At the r2SCAN+U level, scheelite-type terbium chromate(V) shows a total magnetization excluding 4f moments of 0.00 μB per formula unit.

According to r²SCAN, Cu3GaCr8Se16 [R3m, no. 160] has a shear modulus of elasticity of 31.7 GPa, an elastic modulus of 84.0 GPa, a transverse contraction ratio of 0.32, a volumetric mass density of 5.67 g/cm³, an incompressibility K of 79.5 GPa and an A^U of 0.04.

At the r2SCAN shifted to the HSE06 gap level, Sc3RhS6 [R-3, no. 148] shows a calculated excess of the optical onset over the energy gap of 0.25 eV, a threshold energy for direct absorption of 10 per micrometer of 1.74 eV, an α_direct at λ = 589 nm of 41 per μm and a limiting efficiency of a 0.5-micrometre-thick solar cell based on the direct absorption spectrum of 23.8 %.

At the r²SCAN level, CsSn [I41/acd, no. 142] shows an elastic stiffness C11 of 18.5 GPa, an elastic stiffness C12 of 9.1 GPa, an elastic stiffness C13 of 7.2 GPa, an elastic stiffness C33 of 23.0 GPa, an elastic stiffness C44 of 7.0 GPa and an elastic stiffness C66 of 8.4 GPa.

At the r²SCAN level, Sr8Pt2In [C2/m] shows a dNN(Sr–Pt) of 3.15 Å and a dNN(Sr–In) of 3.51 Å.

At the r²SCAN level, MgTi2In4 [I4/mmm] (remark: elastically unstable) shows an elastic stiffness C11 of 60.7 GPa, an elastic stiffness C12 of 80.8 GPa, an elastic stiffness C13 of 56.6 GPa, an elastic stiffness C33 of 131 GPa, an elastic stiffness C44 of 53.2 GPa and an elastic stiffness C66 of 65.3 GPa.

At the r²SCAN level, W2Cr3Mn [R-3m] shows a W 5d PDOS per atom integrated over occupied states of 4.9, a band center ε_5d − EF of occupied W states of -2.75 eV, a Cr 3d PDOS per atom integrated over occupied states of 5.2, a band center ε_3d − EF of occupied Cr states of -2.32 eV, a Mn 3d PDOS per atom integrated over occupied states of 5.7 and a band center ε_3d − EF of occupied Mn states of -2.68 eV.

According to r2SCAN+U, Ca2NiCoSi4O12 [C2] has an O 2p PDOS per atom integrated over occupied states of 5.2 and a band center ε_2p − E_VBM of occupied O states of -3.75 eV.

At the r²SCAN level, Sr2In5Sn4 [C2/m, no. 12] shows a Sr 4d partial density of states at the Fermi level per eV per Sr atom of 0.25, an In 5s partial density of states at the Fermi level per eV per In atom of 0.11, an In 5p partial density of states at the Fermi level per eV per In atom of 0.22, a Sn 5s partial density of states at the Fermi level per eV per Sn atom of 0.049 and a Sn 5p partial density of states at the Fermi level per eV per Sn atom of 0.40.

At the r²SCAN level, CaPt2Au3 [P6/mmm] shows a V/N of 20 Å³ per atom.

At the r2SCAN+U level, Li2VO2F2 [Cm, no. 8] shows a calculated minimum direct band gap of 1.38 eV.

According to r2SCAN+rVV10 shifted to the HSE06 gap, LaGdH2I4 [P-6m2, no. 187] has a n(0) of 2.22, an optical dielectric constant of 4.91, a refractive index at 589 nm of 2.30, a birefringence in the long-wavelength limit of 0.015, a Δn at 589 nm of 0.021 and a constringence of 20.

At the r²SCAN level, SrPtGa3 [I4mm, no. 107] shows a V/N of 20 Å³ per atom.

According to r2SCAN with spin–orbit coupling, Ba2ZnF6 [Cmce] has a r2SCAN+SOC band gap of 5.77 eV.

At the HSE level, lutetium vanadate [Cmcm, no. 63] shows a calculated minimum direct band gap of 4.86 eV and a calculated Eg (with SOC) of 4.82 eV. Measurements on LuVO4 (I41/amd) find a band gap of 3.76 eV (optical absorption) and a band gap of 3.87 eV (luminescence excitation spectra).

At the r²SCAN level, Li2CaNpF8 [C2] shows a calculated VBM–CBM gap of 1.7 eV.

According to r2SCAN shifted to the HSE06 gap, TlTiSbO6 [P312, no. 149] has a n(E ⊥ c) at 589 nm of 2.33 and a refractive index for 589 nm light polarised parallel to the c-axis of 2.25.

According to r²SCAN, CaNi2Sn [Pmma] has a ΔHf of -0.3 eV atom⁻¹.

According to r²SCAN, LaYCu2 [Amm2] has a La 5d PDOS per atom integrated over occupied states of 2.5, a band center ε_5d − EF of occupied La states of -1.87 eV, a La 4f PDOS per atom integrated over occupied states of 0.2, a band center ε_4f − EF of occupied La states of -1.56 eV, an Y 4d PDOS per atom integrated over occupied states of 2.0 and a band center ε_4d − EF of occupied Y states of -1.72 eV.

At the r²SCAN level, Li3GaSiO5 [Pna21, no. 33] shows an elastic stiffness C44 of 57.9 GPa, an elastic stiffness C55 of 51.9 GPa and an elastic stiffness C66 of 49.7 GPa.

According to r2SCAN+rVV10, Rb2Mn3S4 [Ibam, no. 72] has an average volume of rubidium atoms by Bader partitioning of 26.5 Å³, an average volume of manganese atoms by Bader partitioning of 13.2 Å³ and an average volume of sulfur atoms by Bader partitioning of 30.9 Å³.

At the r²SCAN level, Na2CuAs [Cmcm] shows a m*h,∥c of 0.38 m_e, an a-axis hole effective mass of 0.92 m_e and an effective hole mass parallel to b of 1.4 m_e.

According to r²SCAN, TiIr2Cu [P4/mmm] has a Ti 3d PDOS per atom integrated over occupied states of 2.8, a band center ε_3d − EF of occupied Ti states of -2.91 eV, an Ir 5d PDOS per atom integrated over occupied states of 8.0, a band center ε_5d − EF of occupied Ir states of -3.13 eV, a Cu 3d PDOS per atom integrated over occupied states of 9.6 and a band center ε_3d − EF of occupied Cu states of -3.25 eV.

At the r2SCAN+U level, RbCoCrF6 [C2/m, no. 12] shows a magnetic moment on the cobalt atom of 2.63 μB.

At the r2SCAN+rVV10 level, HgSb2 [I41/amd] shows a ħω_p (intraband, unscreened) of 6.12 eV, a smallest principal Drude plasma energy ħω_p of 4.46 eV, a lowest plasmon excitation energy of 14.11 eV, a plasmonic quality factor −ε1/ε2 at 633 nm of 0.91, a solar absorptance αs (opaque) of 22 % and a T_vis of a 10 nm film of 13 %.

At the r²SCAN level, CsSbBrF3 [P-1, no. 2] shows a hydrostatic pressure coefficient of the energy gap of -9.6 meV/GPa, a calculated dE_g/d ln V of 0.14 eV, a calculated volume deformation potential of the minimum direct band gap of -0.15 eV and an incompressibility K of 14.9 GPa.

According to r²SCAN, Sc10Sn4N3 [I4/mmm, no. 139] has a dip position in the reflection spectrum of 420 nm and a reflectance at the local minimum of the reflection spectrum of 38 %.

According to r²SCAN, SrPtSn [C2/m] has an average volume of strontium atoms by Bader partitioning of 20.2 Å³, an average volume of platinum atoms by Bader partitioning of 29.3 Å³ and an average volume of tin atoms by Bader partitioning of 30.8 Å³.

According to r2SCAN+U, Mg2MnHfO6 [R3, no. 146] has a ΔHf of -2.9 eV atom⁻¹.

According to r²SCAN, YNiSi3 [Cmmm, no. 65] has a worst-axis ρ0λ of 49.0 ×10⁻¹⁶ Ω m².

According to r2SCAN+rVV10 shifted to the HSE06 gap, C19H13BrO3S [P-1, no. 2] has a refractive index at 589 nm for light polarized at 27° to a of 1.72, a n (λ = 589 nm, E at 9° to c) of 1.92 and a n(589 nm) at 34° from the b axis of 2.22.

At the r2SCAN+rVV10 shifted to the HSE06 gap level, Cs2AsTe3 [P21/c, no. 14] shows a refractive index n for 589 nm light polarised nearly normal to the b–c plane of 2.82, a n (λ = 589 nm, E at 9° to c) of 2.53 and a nb(589 nm) of 3.49.